GW (G0W0 from PBE) predicts that tetragonal bismuth(III) oxychloride (P4/nmm) has a theoretical bandgap energy of 3.59 eV. When BiOCl (P4/nmm) is measured, the band gap is 3.44 eV (tetragonal, powder, UV-vis diffuse reflectance).

PBEsol gives AuFe (R-3m) (on the lattice of NiFe) a theoretical bandgap energy of 0.00 eV.

HSE06 gives rutile ZnF2 (P42/mnm) a theoretical bandgap energy of 5.90 eV. Experiment gives ZnF2 (P42/mnm) a band gap of 7.0 eV.

HSE06+D3(BJ) predicts that orthorhombic beryllium silicon nitride has a theoretical bandgap energy of 6.49 eV.